{"formula": "TaNb2C3", "sg": "Immm", "case": "(001) surface, 4.8 Å film", "xc": "DFT (PBE)", "density of states within about 0.2 eV of the Fermi energy [states/eV per atom]": 0.610}
{"formula": "TaMo2", "sg": "Fmmm", "case": "(1 0 0) surface, 9.5 Å film", "xc": "DFT (PBEsol)", "density of states within about 0.2 eV of the Fermi energy [states/eV per atom]": 1.033}
{"formula": "NiS", "sg": "Fm-3m", "case": "(001) surface, 18.6 Å film", "xc": "DFT (PBEsol)", "density of states within about 0.2 eV of the Fermi energy [states/eV per atom]": 0.770}
{"formula": "L12 Pd3Fe", "lab value": "ordered moment = 3 μB (for Fe, neutron diffraction)", "xc": "DFT (PBE)", "density of states within about 0.2 eV of the Fermi energy [states/eV per atom]": 0.804, "⟨v_F⟩ [10⁵ m/s]": 3.160, "spin polarization P close to the Fermi level [%]": -43.90, "maximum local spin moment [μ_B]": 3.180}
{"formula": "Ni (nickel)", "case": "(0001) thin film, about 8 Å thick, with Fe for the outermost Ni", "xc": "WC", "density of states within about 0.2 eV of the Fermi energy [states/eV per atom]": 1.095, "spin polarization P close to the Fermi level [%]": -51.31, "maximum local spin moment [μ_B]": 2.503}
{"formula": "W2FeB2", "sg": "Immm", "case": "(100) surface, 6.3 Å film", "xc": "DFT (PBE)", "remark": "doubtful", "density of states within about 0.2 eV of the Fermi energy [states/eV per atom]": 0.968}
{"formula": "alpha-elemental chromium", "case": "(1 1 1) surface, 8.9 Å film", "xc": "WC", "density of states within about 0.2 eV of the Fermi energy [states/eV per atom]": 0.927}
{"formula": "ordered Ta0.5Nb0.5C", "sg": "P4/mmm", "case": "(1 1 0) surface, 4.4 Å film", "xc": "DFT-LDA", "remark": "doubtful", "density of states within about 0.2 eV of the Fermi energy [states/eV per atom]": 0.405}
{"formula": "Fe5PtNi4", "sg": "Pmmm", "case": "(110) surface, 8.4 Å film", "xc": "DFT (PBE)", "density of states within about 0.2 eV of the Fermi energy [states/eV per atom]": 0.893, "spin polarization P close to the Fermi level [%]": -63.09, "maximum local spin moment [μ_B]": 2.955}
{"formula": "VMnB2", "sg": "Amm2", "case": "(0 1 0) surface, 6.0 Å film", "xc": "DFT (PBEsol)", "density of states within about 0.2 eV of the Fermi energy [states/eV per atom]": 0.720, "spin polarization P close to the Fermi level [%]": -8.90, "maximum local spin moment [μ_B]": 2.269}
{"formula": "NiCuAl2", "sg": "P4/mmm", "case": "(1 1 0) surface, 8.2 Å film", "xc": "DFT (PBEsol)", "density of states within about 0.2 eV of the Fermi energy [states/eV per atom]": 0.424}
{"formula": "TiNbAl4", "sg": "Amm2", "case": "(0 1 0) surface, 3.9 Å film", "xc": "DFT (PBE)", "density of states within about 0.2 eV of the Fermi energy [states/eV per atom]": 0.988}
{"formula": "hcp Rh", "sg": "P63/mmc", "case": "(0001) surface, 10.8 Å film", "xc": "r2SCAN meta-GGA", "density of states within about 0.2 eV of the Fermi energy [states/eV per atom]": 1.622}
{"formula": "CoB (cobalt monoboride)", "sg": "Pnma", "case": "(0 0 1) surface, 7.8 Å film", "xc": "DFT (PBE)", "density of states within about 0.2 eV of the Fermi energy [states/eV per atom]": 0.730}
{"formula": "VW3Si8", "sg": "Immm", "case": "(0 1 0) surface, 11.8 Å film", "xc": "DFT (PBE)", "density of states within about 0.2 eV of the Fermi energy [states/eV per atom]": 0.571}
{"formula": "dhcp cobalt metal", "sg": "P63/mmc", "case": "(0001) surface, 9.9 Å film", "xc": "DFT (PBEsol)", "density of states within about 0.2 eV of the Fermi energy [states/eV per atom]": 0.941, "spin polarization P close to the Fermi level [%]": -67.24, "maximum local spin moment [μ_B]": 1.759}